DFT results

Within HSEsol, Hg3 Se4 Te2 Zn3 (P3m1, No. 156) (under uniaxial strain of -4.5% in the [0001] direction, other dimensions fixed) is found to have a calculated smallest direct gap of 0.581 eV.
ordered In0.5Al0.5Sb (R3m, No. 160) (under biaxial strain of +2% in the (0001) plane, other dimensions fixed) was studied in PET-OMAD-S (machine-learned potential) (remark: without LO-TO splitting), where its top optical phonon equals 298 cm⁻¹.
Fe5 In1 (P-3m1, No. 164) was studied in PET-OMat-S (machine-learned potential), where its shear modulus (Hill average) equals 49.44 GPa, its Young's modulus (Hill average) equals 131.1 GPa, its elastic constant C11 equals 225.6 GPa, its elastic constant C12 equals 94.59 GPa, its elastic constant C13 equals 64.55 GPa and its elastic constant C33 equals 230.2 GPa.
Within HSE06, Ca1 Cd1 O6 S1 Zn1 (R3, No. 146) (remark: doubtful: the cells may differ in a second way, such as a distortion that only some of them made, so their differences needn't come from the stated change) is found to have a volume of 10.7 Å³ per atom.
Within MGGAC, Cr1 N5 Ti3 V1 (R3m, No. 160) ((0001) biaxial strain, ε = +1%) is found to have a net moment of 0.33 μB per atom.
Co8 Ru1 (I4/mmm, No. 139) was studied in MACE-MPA-0 (machine-learned potential), where its energy of formation equals 0.08 eV per atom.
Within r²SCAN, BaPbZr2O6 (Amm2) (on the lattice of BaPbTi2O6) (remark: doubtful) is found to have a mean electron mass of 0.62 electron masses.
Within PBE0, Sn4S6SeTe (R3m) (+5.4% shear strain between [11-20] and [0001]) is found to have a calculated band gap of 1.56 eV.
La1 O6 Sc3 (Imm2, No. 44) ((010) biaxial strain, ε = -1%) was studied in AM05, where its calculated smallest direct gap equals 3.555 eV.
Within MACE-MPA-0 (machine-learned potential), Al4 Cu2 Mo1 Nb1 (C222, No. 21) is found to have an energy of formation of -0.22 eV per atom.
Ca2Li5Al2 (P4/mmm) was studied in LDA (remark: doubtful), where its density of states within about 0.2 eV of the Fermi level equals 0.498 states/eV per atom.
Ba2 Ge1 Te3 (P-3m1, No. 164) was studied in PET-OMat-S (machine-learned potential), where its lowest optical phonon at the zone centre (negative if imaginary) equals -40.07 cm⁻¹.
Within PBEsol, ordered Mg0.8Zn0.2S0.2Se0.8 (P1, No. 1) is found to have a calculated smallest direct gap of 2.373 eV.
Mn1 Rh5 (P-3m1, No. 164) was studied in HSE06 (remark: doubtful), where its volume equals 13.8 Å³ per atom.
Within PET-OMat-S (machine-learned potential), Fe4 Ni1 Pt3 (C2/m, No. 12) is found to have a bulk modulus of 174 GPa.
Within r²SCAN, Ag2 Al6 Mo1 Ni1 (Amm2, No. 38) is found to have an energy of formation of -0.11 eV per atom.
Within r²SCAN+SOC, ordered Ga0.5Al0.5Sb (P3m1, No. 156) is found to have a volume of 29.1 Å³ per atom.
As1 Pb1 Rh2 (Pmc21, No. 26) was studied in PBEsol, where its volume equals 17.8 Å³ per atom.
Within PBEsol, Au1 Ga2 Mn1 Rh2 Ti2 (P-4m2, No. 115) is found to have a density of states within about 0.2 eV of the Fermi level of 0.535 states/eV per atom.
Br1 Cl3 Ga1 Na1 (Cm, No. 8) (-2.4% strain applied along the [010] axis) was studied in LDA, where its calculated band gap equals 3.55 eV.
Within r²SCAN, Bi1 K1 Nb2 O6 (I-42m, No. 121) is found to have a volume of 13.0 Å³ per atom.
Within SevenNet-0 (machine-learned potential), Cu1 Ni1 Si2 Zr1 (I-4m2, No. 119) is found to have a volume of 14.2 Å³ per atom.
Within PET-OMat-S (machine-learned potential), Ba1 Mg1 Pb1 (P4/nmm, No. 129) is found to have a bulk modulus of 25 GPa.
Within HSEsol, Ag2 Au5 V1 (I4/mmm, No. 139) is found to have a density of states within about 0.2 eV of the Fermi level of 0.264 states/eV per atom, a spin polarisation near the Fermi level of 8.50 % and a largest spin moment on one atom of 2.560 μB.
Ba2 Rh1 Se6 Sr1 (Fm-3m, No. 225) was studied in LDA, where its calculated band gap equals 0.00 eV.
Within PBEsol, Al2 Cu2 Fe1 Mn1 Ti2 (P-4m2, No. 115) (fixed Ti2MnFePt2Al2 cell) is found to have a mean distance to the nearest neighbour of 2.593 Å and a mean distance from the Cu site to its 8 nearest neighbours of 2.594 Å.
Within MACE-MPA-0 (machine-learned potential), ZrTaPd8 (Cmmm) is found to have a lowest optical phonon at the zone centre (negative if imaginary) of 76.70 cm⁻¹.
Al2 Ir1 Mn2 Pt1 Ru2 (P-4m2, No. 115) (fixed Mn2IrCo2PtAl2 cell) was studied in LDA, where its net moment equals 0.88 μB per atom.
In experiments on unstrained B1 Co2 (I4/mcm), the volume is 8.85 Å³/atom (diffraction). B1 Co2 (I4/mcm, No. 140) (-1% strain applied along the [110] axis) was studied in HSE06 (remark: doubtful: the cell isn't fully relaxed), where its volume equals 8.6 Å³ per atom.
Nb5 Se4 (I4/m, No. 87) was studied in r²SCAN, where its energy of formation equals -0.80 eV per atom.
Ge2 Ir2 Np1 (I4/mmm, No. 139) was studied in HSE06, where its net moment equals 0.83 μB per atom.
Within AK13, Ba4Sb2S (I4/mmm) is found to have a mean electron mass of 0.52 electron masses.